1. Ga3Al2BN6 (Cm), at 6 GPa: SevenNet-0 (machine-learned potential) volume 10.0 Å³ per atom
2. Ca2In3As3 (P4mm), -1% uniaxial strain along [110]: DFT (r2SCAN) density of states within about 0.2 eV of the Fermi level 0.257 states/eV per atom
3. spinel LiTi₂O₄ (Fd3̄m, No. 227), biaxial ε_∥ = -0.75%, (001) plane: DFT (PBEsol) density of states within about 0.4 eV of the Fermi level 0.335 states/eV per atom, energy relative to the unstrained cell 0.896 meV/atom, mean in-plane stress, positive in tension -1.582 GPa
4. Cu₃NbSe₂S₂ (Cmm2, No. 35), (001) biaxial strain, ε_∥ = +1%, ε_⊥ = 0: DFT (PBE) hole mass (harmonic mean over directions) 0.716 m_e, energy relative to the unstrained cell 1.119 meV/atom, mean in-plane stress, positive in tension 0.940 GPa
5. Sc₂AlGa₃N₆ (Cm, No. 8): MACE-MPA-0 (machine-learned potential) lowest optical phonon at the zone centre (negative if imaginary) 121.5 cm⁻¹
6. PtAu3Sn4 (P2/m): PET-OMAD-S (machine-learned potential) shear modulus (Hill average) 28.42 GPa, Young's modulus (Hill average) 77.60 GPa, Poisson's ratio (Hill average) 0.365, longitudinal speed of sound in a polycrystal 3.334 km/s, transverse speed of sound in a polycrystal 1.536 km/s, elastic Debye temperature 184.7 K
7. Pb3Si (R3m): RPBE density of states within about 0.2 eV of the Fermi level 0.266 states/eV per atom
8. HgGa₂S₄ (P1, No. 1): DFT (PBEsol) energy relative to the I-4 order 35.71 meV/atom
9. Y₂Zr₂O₇ pyrochlore, biaxial ε_∥ = -2.4%, (001) plane: PBE0@PBE theoretical band gap 5.18 eV
10. CaMnCo₁₀ (P6/mmm, No. 191), cell parameters taken from CaTiCo₁₀: DFT (PBE) mean distance to the nearest neighbour 2.465 Å, mean distance from the Mn site to its 18 nearest neighbours 2.985 Å
11. Rb₂Fe₃SnF₁₂ (R3̄m, No. 166): DFT (r2SCAN) largest spin moment on one atom 3.700 μB
12. Heusler FeCo₂In: DFT (PBE) volume 13.3 Å³ per atom [measured: volume 11.67 Å³/atom (diffraction)]
13. low-temperature Mn₄Al₁₁, biaxial ε_∥ = +3.6%, (100) plane: DFT (LDA) (remark: doubtful) theoretical band gap 0.00 eV
14. Mg3CdO4 (Pm-3m), -1% biaxial strain in the (110) plane: rev-vdW-DF2 theoretical band gap 1.20 eV
15. ordered W₀.₅Mo₀.₅Te₁.₂₅S₀.₂₅Se₀.₅ (Cm, No. 8), biaxial ε_∥ = -1.2%, (100) plane: r²SCAN+rVV10 theoretical smallest direct gap 1.017 eV
16. β-Si₃N₄, relaxed from P63: GFN1-xTB (tight binding) bulk modulus 199 GPa [measured: bulk modulus 225 GPa (β, ceramic, sintered with 2 wt% Al2O3 and 6 wt% Y2O3, over 99.5% dense)]